Calculated properties

Q: What does DFT-HSE06 give for Cs2GaScO4 (P2/m, monoclinic)?
A: The calculated band-gap energy is 3.5 eV.

Task: estimate the r²SCAN+rVV10 result for Cu5In (P-62m, hexagonal).
Answer: calculated band-gap energy 0.0 eV

Task: estimate the DFT-HSE06 result for Al2NP (Pmn21, orthorhombic) ((001)-plane biaxial strain: +1%).
Answer: calculated band-gap energy 1.1 eV

Task: estimate the GW (G0W0 from HSE06) result for Mg2Cd4Se5Te (P3m1, trigonal).
Answer: calculated band-gap energy 1.6 eV

Q: What does DFT (LDA) give for Mg4ZnCd3Hg4 (P-43m) (on the lattice of Mg4ZnCd3In4)?
A: The calculated band-gap energy is 0.0 eV.

Q: What does DFT (LDA) give for TiNBr (R-3m)?
A: The calculated band-gap energy is 0.5 eV.

Task: estimate the PBEsol+D3 result for Na2LiAg3C6 (R32, rhombohedral) (uniaxial strain ε = +0.75% along [11-20]).
Answer: calculated band-gap energy 1.8 eV

Task: estimate the DD-r²SCANH result for ZnO (I4cm, tetragonal) ((110)-plane biaxial strain: -1.5%).
Answer: calculated band-gap energy 3.3 eV
In experiments on unstrained ZnO (wurtzite, P63mc), the band gap is 3.37 eV (bulk).

Task: estimate the PBEsol+U result for ordered Mg0.4Zn0.6Te (Imm2, orthorhombic).
Answer: calculated band-gap energy 1.8 eV

Task: estimate the DFT-HSE06 result for MnP (Cmcm, orthorhombic).
Answer: calculated band-gap energy 0.0 eV
Experiment gives MnP (Pnma) a band gap of 0 eV (a metal, no gap).

Q: What does DD-r²SCANH give for rocksaline MgMoN2 ((10-10)-plane biaxial strain: +3%)?
A: The calculated band-gap energy is 1.3 eV.

Task: estimate the GW (G0W0 from HSE06) result for Zn4SSe2Te (Cm, monoclinic).
Answer: calculated band-gap energy 2.5 eV